Computed values

We ran SevenNet-l3i5 (machine-learned potential) on MnFe2 (space group P-3m1, no. 164) and found that its compression modulus is 185 GPa.

When HfTeO5 (space group Pnma) is calculated with DFT (r2SCAN) (remark: doubtful: it includes the strain energy of another functional's geometry), the heat of formation is -2.07 eV/atom.

When HfZrTi2O8 (space group I-4) is calculated with DFT (r2SCAN) (remark: doubtful: it includes the strain energy of another functional's geometry), the heat of formation is -3.58 eV/atom.

We ran DFT-PBE on neutral lithium at an interstitial site in ZrTe2 (space group P-3m1, no. 164) (27-atom cell, Te-rich) (remark: doubtful: it includes the strain energy of another functional's geometry) and found that its defect formation enthalpy ΔH_f is -1.20 eV.

We ran TPSS on a (10-10)-oriented surface of wurtzite BP (8.3 Å film) and found that its calculated direct band gap is 1.776 eV. Experimentally, BP (F-43m) has a smallest direct gap of 4.25 eV (film, photo- and electroreflectance).

We ran DFT (r2SCAN) on a vanadium atom occupying a titanium lattice site in Mg3Ti2O7 (space group Cmc21, no. 36) (12.5% V) and found that its total spin moment per cell is 1 μ_B and its largest on-site spin moment is 0.949 μ_B.

We ran DFT (r2SCAN) on a (11-20)-oriented surface of TaNb2N3 (space group P-6m2, no. 187) (4.4 Å film) and found that its DOS within ~0.2 eV of E_F is 0.793 states/eV per atom.

We ran DFT-PBEsol on a (110)-oriented surface of coloradoite (HgTe) (4.6 Å film) and found that its surface energy σ is 0.15 J/m2.

When MgZnGe2O6 (space group R3) is calculated with PBE+D3(BJ), the harmonic average of the effective mass of holes over crystal directions is 2.220 m_e.

We ran DFT-PBEsol on a thin (0001)-oriented layer of Mn3Ir (about 8 Å thick, with Al for the outermost Mn) and found that its E_vac − E_F is 4.72 eV.

We ran DFT-PBEsol on a neutral selenium vacancy defect in PbCdSSe (space group R3m, no. 160) (28-atom cell, from the pure elements) and found that its defect formation enthalpy ΔH_f is 2.04 eV.

We ran MACE-MPA-0 (machine-learned potential) on Mg2CdZnO4 (space group Cm, no. 8) (remark: without LO-TO splitting) and found that its top zone-centre optical mode is 516 1/cm.

We ran DFT-PBE on a (010)-oriented surface of Pt2GeCO2 (space group Pc, no. 7) (10.8 Å film) and found that its EA is 5.64 eV.

When a (11-20)-oriented surface of GaAlPSb (space group R3m, no. 160) (4.1 Å film) is calculated with DFT-PBEsol, the surface energy σ is 0.62 J/m2.

We ran SevenNet-0 (machine-learned potential) on AgCuSn (space group I4/mmm, no. 139) and found that its heat of formation is 0.00 eV/atom.

When a (0001)-oriented surface of Li3Ga2 (space group R-3m, no. 166) (4.6 Å film) is calculated with DFT-PBEsol, the DOS within ~0.2 eV of E_F is 0.523 states/eV per atom.